First-principles data

r²SCAN run on CuSSb [Pmn21] finished: atomic volume = 19.7 A^3/atom
GGA-PBEsol run on Al3As2Sb [Pmn21] finished: electron band mass = 0.33 m0
GGA-PBEsol run on AsGaIn3Sb3 [Pm] finished: Θ_D (elastic) = 211.6 K
LAK run on Bi2KMg2Rb [P4mm] finished: calculated lowest direct bandgap = 0.475 eV
PET-OMAD-S (machine-learned potential) run on MoSi2Ta3 [Cmmm] (remark: without LO-TO splitting) finished: highest Γ-point phonon frequency = 351 cm⁻¹
PET-OMat-S (machine-learned potential) run on Al3GaN2Sb2 [P3m1] finished: ΔH_f = -0.25 eV per atom
r²SCAN run on FSY [Pnma], -2% isotropic strain within the (001) plane finished: static ε_r = 11.0
sX-LDA run on GeSi3 [P-4m2], +0.75% biaxial strain in the (001) plane finished: calculated lowest direct bandgap = 0.792 eV
r²SCAN run on Cs4OBrI [I4mm] finished: lowest Γ-point phonon frequency excluding acoustic modes (imaginary reported as negative) = 18.36 cm⁻¹
LDA run on L12 TiIr3 [Pm-3m], -1% biaxial strain in the (001) plane (remark: without LO-TO splitting) finished: highest Γ-point phonon frequency = 228 cm⁻¹
HSE run on Cu2NiW [P4/mmm] finished: atomic volume = 12.7 A^3/atom
RPA@r2SCAN run on Ge3Hf3N8 [R-3m] finished: ΔH_f = -0.67 eV per atom
GGA-PBEsol run on Ba4SiGeS4Se4 [Pm], +0.75% uniaxial strain along [010] (remark: without LO-TO splitting) finished: highest Γ-point phonon frequency = 510 cm⁻¹
SCAN+rVV10 run on AgPdZr [P4/nmm] finished: ΔH_f = -0.43 eV per atom
HSE run on HgZnCdSe3 [Cc], +2% uniaxial strain along [010], other dimensions held (remark: without LO-TO splitting) finished: highest Γ-point phonon frequency = 195 cm⁻¹
GGA-PBEsol run on L12 MnPt3, +1.6% isotropic strain within the (110) plane finished: atomic volume = 14.8 A^3/atom [measured: unstrained MnPt3 (Pm-3m): volume = 14.83 Å³/atom (diffraction)]
HSE run on FeGaRhZr [F-43m], +0.75% isotropic strain within the (001) plane finished: lowest Γ-point phonon frequency excluding acoustic modes (imaginary reported as negative) = 187.6 cm⁻¹
GGA-PBEsol run on Mg3ZnS4 [I-42m] finished: ΔH_f = -1.26 eV per atom
HSE run on B19 TiPt [Pmma], +4.5% uniaxial strain along [001], other dimensions held finished: lowest Γ-point phonon frequency excluding acoustic modes (imaginary reported as negative) = 64.33 cm⁻¹
HSEsol run on HfO8Si2Sn [Cmmm], using the SnGeSi2O8 cell parameters finished: calculated lowest direct bandgap = 5.398 eV
PET-OMAD-S (machine-learned potential) run on LiTiCu4 [F-43m] finished: lowest Γ-point phonon frequency excluding acoustic modes (imaginary reported as negative) = 82.30 cm⁻¹
GGA-PBEsol run on MgInCl3 [Pm-3m] (remark: without LO-TO splitting) finished: highest Γ-point phonon frequency = 303 cm⁻¹
HSE12+SOC run on Ag2GeHgS2Te2 [Fmm2], using the Ag2HgSnS2Te2 cell parameters (remark: doubtful) finished: calculated E_g = 0.59 eV
HSE run on CuRhScSi [F-43m] finished: atomic volume = 14.3 A^3/atom
DD-RSH-CAM run on AlGaN2 [Pmc21] finished: calculated lowest direct bandgap = 4.977 eV
GGA-PBEsol run on CaLaPt2Zn2 [P-3m1] (remark: without LO-TO splitting) finished: highest Γ-point phonon frequency = 206 cm⁻¹
MACE-MPA-0 (machine-learned potential) run on Ti2C [Cmcm] finished: ΔH_f = -0.63 eV per atom
HSE run on Al6As5Sb [C222] finished: calculated E_g = 1.84 eV
HSE run on NiRh2Zr [P4/mmm] (remark: without LO-TO splitting) finished: highest Γ-point phonon frequency = 237 cm⁻¹
HSE run on CoGe4Ni [R-3m], external pressure of 5 GPa finished: calculated E_g = 0.00 eV
r²SCAN run on Ga2Te5 [I4/m], +0.75% uniaxial strain along [100] finished: E(ε) − E(0) = 0.201 meV/atom, σ_uniaxial (tensile > 0) = 0.271 GPa
HSEsol run on Ga2InN5Sc2 [I4mm] finished: atomic volume = 10.7 A^3/atom